Simulation summary

DFT-r2SCAN run on RbSnH2 in C2 (remark: without LO-TO splitting) finished: top optical phonon = 1576 cm⁻¹
DFT-PBEsol run on CaLa2Zn in P4/mmm (remark: without LO-TO splitting) finished: top optical phonon = 143 cm⁻¹
r²SCAN+D3(BJ) run on TiSe2Br2 in C2/m (remark: doubtful) finished: mean electron mass = 1.38 electron masses
DFT-PBEsol run on NbCoRuSi2 in I-4m2, lattice parameters set to NbCoNiSi2 values finished: density of states within about 0.2 eV of the Fermi level = 0.675 states/eV per atom
DFT (LDA) run on In2Ga2N3As in Pmm2, (010) biaxial strain, ε = +3.6% finished: density of states within about 0.2 eV of the Fermi level = 0.183 states/eV per atom, energy relative to the unstrained cell = 26.45 meV/atom, mean in-plane stress, positive in tension = 6.400 GPa
HSE12 run on Rb2HgF5 in P4/mmm finished: volume = 22 Å³ per atom
optB88-vdW run on Cs2Zn2AsP in C2/m finished: calculated band gap = 0.4 eV
DFT-PBEsol run on VPt3 in Pm-3m, uniaxially strained by -3% along [001] finished: volume = 14 Å³ per atom [expt.: unstrained VPt3 (Pm-3m): volume = 14.49 Å³/atom (diffraction)]
DFT-HSE06 run on TiMo3 in P4/mmm (remark: doubtful: it includes the strain energy of another functional's geometry) finished: energy relative to the Immm structure = 48.77 meV/atom
PBE0 run on BiSAt in P21/m finished: calculated smallest direct gap = 2.688 eV
DFT-PBEsol run on Si2GeSn in Cm, uniaxially strained by -0.5% along [010] (remark: without LO-TO splitting) finished: top optical phonon = 427 cm⁻¹
SOGGA run on rutile germanium(IV) oxide in P42/mnm finished: volume = 9 Å³ per atom [expt.: volume = 9.21 Å³/atom (diffraction)]
HSE03 run on PdNi2Ga in P4/mmm (remark: doubtful: it relaxed to a cell whose proportions differ from the given one's by over 8%; without LO-TO splitting) finished: top optical phonon = 241 cm⁻¹
DFT-PBEsol run on ZrNbAs2 in P63mc finished: lowest optical phonon at the zone centre (negative if imaginary) = 96.98 cm⁻¹
DFT-r2SCAN run on alpha-titanium(III) bromide finished: largest spin moment on one atom = 0.912 μB
DFT-PBEsol run on Sn6Se5Te in C2/m finished: shear modulus (Hill average) = 30.71 GPa, Young's modulus (Hill average) = 77.42 GPa, Poisson's ratio (Hill average) = 0.260, longitudinal speed of sound in a polycrystal = 3.875 km/s, transverse speed of sound in a polycrystal = 2.206 km/s, elastic Debye temperature = 243.1 K
DFT-r2SCAN run on Na2CdZnP2 in P-6m2 finished: energy of formation = -0.4 eV per atom
DFT-PBEsol run on SnGeC4 in P3m1 finished: density = 6.119 g/cm³, mean distance to the nearest neighbour = 1.806 Å, lattice constant a = 2.777 Å, lattice constant c = 19.45 Å, mean distance from the C site to its 4 nearest neighbours = 1.784 Å
DFT-PBEsol run on Al7P3Bi2Sb2 in R3m finished: elastic constant C44 = 25.95 GPa, Poisson's ratio (Hill average) = 0.285, longitudinal speed of sound in a polycrystal = 4.716 km/s, transverse speed of sound in a polycrystal = 2.585 km/s, elastic Debye temperature = 290.2 K
DFT-r2SCAN run on Mg3Cu2In in P4/mmm finished: energy of formation = -0.1 eV per atom
GAM run on CdZn6S7 in R3m finished: calculated band gap = 2.2 eV
WC run on Cu3Si2 in C2/m, lattice parameters set to Cu3Ga2 values finished: density of states within about 0.2 eV of the Fermi level = 0.314 states/eV per atom
DFT-HSE06 run on LaRu2GeP in I4mm, (001) biaxial strain, ε = +2% finished: calculated band gap = 0.0 eV
DFT (LDA) run on SrZrPt2Zn2 in P-3m1 finished: energy of formation = -0.7 eV per atom
DFT-PBEsol run on ScZrV2Bi2 in I4mm, lattice parameters set to ScZrV2Sb2 values finished: density of states within about 0.2 eV of the Fermi level = 0.564 states/eV per atom
WC run on PbSi3 in P3m1, lattice parameters set to SnSi3 values finished: density of states within about 0.2 eV of the Fermi level = 0.179 states/eV per atom, mean Fermi velocity = 3.925 10⁵ m/s
rVV10 run on GeSb2S4 in R-3m, -3% biaxial strain in the (0001) plane, other dimensions held (remark: without LO-TO splitting) finished: top optical phonon = 294 cm⁻¹
M05 run on CaBi2S4 in R-3m finished: calculated smallest direct gap = 2.891 eV
evGW0@r²SCAN run on GaAlBP3 in P3m1 finished: calculated band gap = 1.9 eV
optB88-vdW run on Pt3Zn in I4/mmm finished: density of states within about 0.2 eV of the Fermi level = 1.174 states/eV per atom, mean Fermi velocity = 2.488 10⁵ m/s
DD-r²SCANH run on GaAlB2N4 in R3m, at 20 GPa finished: calculated smallest direct gap = 6.027 eV
DFT-PBEsol run on MgZn3O4 in Cmmm, uniaxially strained by -2.4% along [100] finished: volume = 10 Å³ per atom